DFT results

At the DFT (r2SCAN) level, AgCu [P3m1] (-1.5% biaxial strain in the (11-20) plane) shows a strain normal to the (11-20) plane of 1.717 %.
At the DFT (PBEsol) level, magnesium silicon nitride (MgSiN2) [P3m1] (using the MgGeN2 cell parameters) shows a mean distance to the nearest neighbour of 1.825 Å and a mean distance from the Si site to its first shell of neighbours of 1.661 Å.
At the DFT (PBE) level, strontium difluoride (SrF2) [Pmc21] shows a volume of 17.8 Å³ per atom. When SrF2 (Fm-3m) is measured, the volume is 15.54 Å³/atom (diffraction).
At the PET-MAD-S 1.6 (machine-learned potential) level, K2MgF2Cl2 [I4/mmm] shows a lowest optical phonon at the zone centre (negative if imaginary) of -45.50 cm⁻¹.